{"compound": "Ba2AuCu3As4 (barium gold copper arsenide)", "space_group": "C222", "system": "tin substituting for arsenic (SnAs) (site 1 of 3), substitution level 1/12", "method": "rev-vdW-DF2", "N(E) within ~0.4 eV of E_F [states/eV per atom]": 0.356}
{"compound": "YGa2Sb (yttrium gallium antimonide)", "space_group": "P4/mmm", "method": "DFT-HSE06", "N(E) within ~0.4 eV of E_F [states/eV per atom]": 0.301}
{"compound": "PtAu4Ag intermetallic", "space_group": "Cmmm", "system": "neutral platinum monovacancy (VPt), supercell size: 36 atoms", "method": "DFT-HSE06", "N(E) within ~0.4 eV of E_F [states/eV per atom]": 0.242}
{"compound": "HfZrMo", "system": "(100) film, about 8 Å thick, with Ti for the outermost Zr", "method": "DFT-r2SCAN", "N(E) within ~0.2 eV of E_F [states/eV per atom]": 1.304}
{"compound": "tetragonal U3Si(101)", "system": "film thickness 7.3 Å", "method": "MS-B86bl", "work function φ [eV]": 3.2}
{"compound": "CoSiGe", "space_group": "F-43m", "method": "DFT-PBEsol", "atomic volume [Å3/atom]": 13}
{"compound": "Cs3KRb2S6 (cesium potassium rubidium sulfide)", "space_group": "Imm2", "method": "DFT-r2SCAN", "Hill shear modulus [GPa]": 4.10, "Hill-averaged Young's modulus [GPa]": 11.20, "alloy formation enthalpy from the Imm2 parent compounds CsRbS2 and CsKS2 [meV atom⁻¹]": -0.155, "ν_H": 0.366, "longitudinal sound speed in the polycrystalline material [km s⁻¹]": 2.646, "polycrystalline transverse sound velocity [km s⁻¹]": 1.215}
{"compound": "K2NaScF6 (potassium sodium scandium fluoride)", "system": "slab model of the (100) surface, thickness ~12 Å, Br replacing the outermost F atoms", "method": "N12", "calculated band gap [eV]": 3.4}
{"compound": "MoRh2Zn intermetallic", "space_group": "P4/mmm", "method": "DFT-HSE06", "N(E) within ~0.2 eV of E_F [states/eV per atom]": 0.422, "average electron speed at the Fermi level [10⁵ m/s]": 7.745}
{"compound": "LaYFe2CSi2", "space_group": "Cm", "method": "DFT-r2SCAN", "polycrystalline transverse sound velocity [km s⁻¹]": 3.364, "elastic Debye temperature θ_D [K]": 435.9}
{"compound": "Mg3PdAl3Ge2 (magnesium palladium aluminum germanide)", "space_group": "P-62m", "system": "(10-10) facet, film thickness 17.5 Å", "method": "DFT-PBEsol", "N(E) within ~0.2 eV of E_F [states/eV per atom]": 0.307}
{"compound": "AuSnSbTe3", "space_group": "P2_1/m", "system": "chlorine substituting for tellurium (ClTe) (next to 3 Au, 1 Sb and 2 Sn), substitution level 1/12", "method": "DFT-HSE06", "energy of substitution [eV]": -0.3}
{"compound": "Ag3InSn2 intermetallic", "space_group": "Cmcm", "system": "(010) facet, film thickness 8.5 Å", "method": "HSEsol", "remark": "doubtful: it includes the strain energy of another functional's geometry", "E_surf [J m-2]": 0.9}
{"compound": "SrScCuTe3 (strontium scandium copper telluride)", "space_group": "Cmcm", "system": "neutral copper-on-tellurium antisite (CuTe) (3-fold site), 36-atom simulation cell, with respect to the elemental phases", "method": "r²SCAN+SOC", "remark": "doubtful: it includes the strain energy of another functional's geometry", "defect formation enthalpy ΔH_f [eV]": 3.7}
{"compound": "RhAu2Bi4 intermetallic", "space_group": "C2/m", "system": "neutral bismuth-on-rhodium antisite (BiRh), 28-atom simulation cell, with respect to the elemental phases", "method": "DFT-PBEsol", "defect formation enthalpy ΔH_f [eV]": 1.6}
{"compound": "Fe2Co2Al7 intermetallic", "space_group": "C2/m", "system": "(010) facet, film thickness 7.4 Å", "method": "PET-OMat-S (machine-learned potential)", "E_surf [J m-2]": 2.0}
{"compound": "L12 TaRh3", "system": "antimony substituting for tantalum (SbTa), substitution level 1/8", "method": "DFT-PBEsol", "energy of substitution [eV]": 1.4}
{"compound": "NbPt2", "space_group": "Immm", "system": "In substituting for Nb, 1 in 9", "method": "DFT-r2SCAN", "energy of substitution [eV]": 1.7}
{"compound": "BaMgPt2Al intermetallic", "space_group": "I-4m2", "system": "(100) facet, film thickness 6.4 Å", "method": "r²SCAN+SOC", "N(E) within ~0.2 eV of E_F [states/eV per atom]": 0.430}
{"compound": "Rh7Sn intermetallic", "space_group": "Fm-3m", "system": "lead substituting for tin (PbSn), substitution level 1/4", "method": "MS-PBEl", "remark": "doubtful: it includes the strain energy of another functional's geometry", "energy of substitution [eV]": 1.7}
{"compound": "Pt9CuZn2 intermetallic", "space_group": "P4/mmm", "system": "magnesium substituting for zinc (MgZn), substitution level 1/8", "method": "DFT-PBEsol", "energy of substitution [eV]": -1.0}
{"compound": "Zr4Pd4In2BiSb", "space_group": "I-4", "method": "PET-OMAD-S (machine-learned potential)", "compression modulus [GPa]": 118}
{"compound": "CeTeCl", "space_group": "P4/nmm", "method": "DFT (LDA)", "calculated band gap [eV]": 0.0}
{"compound": "MnSnNi6 intermetallic", "space_group": "Fm-3m", "method": "OFR2", "N(E) within ~0.4 eV of E_F [states/eV per atom]": 0.807, "spin polarisation in the vicinity of the Fermi level [%]": -10.75, "highest spin moment of any atom [μB]": 3.492, "alloy formation enthalpy from the Pm-3m parent compounds MnNi3 and SnNi3 [meV atom⁻¹]": 41.35}
{"compound": "MgHgSe2", "space_group": "Pna21", "system": "Au substituting for Mg, 1 in 8", "method": "DFT-HSE06", "calculated largest energy gap near the Fermi level [eV]": 1.058, "calculated HOMO-LUMO gap [eV]": 0.000}
{"compound": "TaPt2Ni intermetallic", "space_group": "Pmmn", "system": "niobium substituting for tantalum (NbTa), substitution level 1/8", "method": "r²SCAN+SOC", "remark": "doubtful: it includes the strain energy of another functional's geometry", "energy of substitution [eV]": 0.2}
{"compound": "Eu2Co3RuSi4", "space_group": "C222", "method": "DFT-PBEsol", "heat of formation [eV/atom]": -0.8}
{"compound": "FeMnAl2 intermetallic", "space_group": "P4/mmm", "system": "zinc substituting for iron (ZnFe), substitution level 1/8", "method": "MACE-MPA-0 (machine-learned potential)", "energy of substitution [eV]": 0.8}
{"compound": "In2GaP3 (indium gallium phosphide)", "space_group": "Pmm2", "system": "arsenic substituting for phosphorus (AsP) (site 4 of 4), substitution level 1/12", "method": "DFT-PBEsol", "energy of substitution [eV]": 0.1}
{"compound": "Sc5Ge3 (scandium germanide)", "space_group": "P6_3/mcm", "method": "WC", "N(E) within ~0.4 eV of E_F [states/eV per atom]": 0.682}
{"compound": "Pd4Au3In2", "space_group": "C2/m", "system": "neutral Pd vacancy (next to 6 Au, 3 In and 3 Pd), 36-atom cell, from the pure elements", "method": "DFT-PBEsol", "defect formation enthalpy ΔH_f [eV]": 1.1}
{"compound": "fergusonite CeNbO4", "measured": "band gap = 3.25 eV (monoclinic fergusonite, powder, 300 K, diffuse reflectance)", "method": "DFT-HSE06", "remark": "doubtful", "calculated band gap [eV]": 1.8}